Computed values

Q: What does PBE+D3(BJ) give for ordered SnS1.5Se0.5 in P3m1, #156 (P = 2 GPa)?
A: The lattice constant a is 3.682 Å, the lattice constant c is 11.26 Å, the density is 5.182 g/cm³, the mean distance to the nearest neighbour is 2.599 Å, the shortest distance from Se to its first shell of neighbours is 2.679 Å and the longest distance from Se to its first shell of neighbours is 2.679 Å.

Q: What does MACE-MPA-0 (machine-learned potential) give for Ge5Sn in P-62m?
A: The formation energy is 0.02 eV/atom.

As measured, unstrained ZnCu2GeTe4 (stannite, I-42m) has a density of 6.067 g/cm³ (300 K, X-ray). As measured, unstrained ZnCu2GeTe4 (I-42m) has a = 5.999, c = 11.918 Å (powder X-ray diffraction).
Task: estimate the DFT (LDA) result for stannite-type ZnCu2GeTe4 (under biaxial strain of +1.6% in the (001) plane).
Answer: lattice constant a 6.008 Å, lattice constant c 11.49 Å, density 6.211 g/cm³, mean distance to the nearest neighbour 2.535 Å, shortest distance from Cu to its first shell of neighbours 2.505 Å and longest distance from Cu to its first shell of neighbours 2.505 Å

Task: estimate the DFT-PBE result for Fe11MnLu in Imm2, #44.
Answer: volume 12.5 Å³/atom

Q: What does DFT-PBEsol give for RuFe in R-3m (remark: not the ground state)?
A: The theoretical band gap is 0.00 eV.

Task: estimate the rev-vdW-DF2 result for ordered BaZr0.5Ti0.5O3 in Fm-3m, #225.
Answer: mean electron effective mass 0.58 m_e

Q: What does DFT-PBEsol give for ordered Ba0.5Sr0.5TiO3 in Pmm2, #25 (uniaxial [100] strain of +2.25%)?
A: The volume is 12.4 Å³/atom.

Task: estimate the r²SCAN+D3(BJ) result for Ga3PAsSb in Imm2, #44.
Answer: transverse speed of sound in a polycrystal 2.736 km/s and elastic Debye temperature 316.8 K

Q: What does DFT (LDA) give for CoFeMn2 in Pmmm, #47 (under biaxial strain of +0.5% in the (001) plane)?
A: The lattice constant a is 2.709 Å, the lattice constant b is 3.920 Å, the lattice constant c is 3.938 Å, the density is 8.920 g/cm³, the mean distance to the nearest neighbour is 2.383 Å and the shortest distance from Fe to its first shell of neighbours is 2.383 Å.

Q: What does AM05 give for LaKC2O6 in Cm, #8 (under biaxial strain of +3% in the (001) plane)?
A: The volume is 14.1 Å³/atom.

Task: estimate the LAK result for SnTiSrBaO6 in F-43m, #216 (remark: doubtful).
Answer: hole mass (harmonic mean over directions) 1.121 m_e

Task: estimate the DFT-PBEsol result for Sr2NiMoO6 in I4/m (+2% uniaxial strain along [100]) (remark: doubtful).
Answer: mean electron effective mass 0.65 m_e

Task: estimate the rigid-ion Morse (force field) result for ordered Sn0.25Si0.75O2 in P3, #143 (under biaxial strain of -3% in the (0001) plane).
Answer: energy relative to the unstrained cell 12.08 meV/atom and mean in-plane stress, positive in tension -2.815 GPa

Q: What does DFT-PBE give for Ni21Ga2B6 in Fm-3m?
A: The formation energy is -0.30 eV/atom.

Q: What does GFN1-xTB (tight binding) give for InGa5N6 in Cm (-1.5% biaxial strain in the (001) plane, other dimensions held)?
A: The energy relative to the unstrained cell is 4.306 meV/atom and the mean in-plane stress, positive in tension is -3.488 GPa.

Task: estimate the GFN1-xTB (tight binding) result for ZrSi7C8 in P3m1, #156.
Answer: volume 12.0 Å³/atom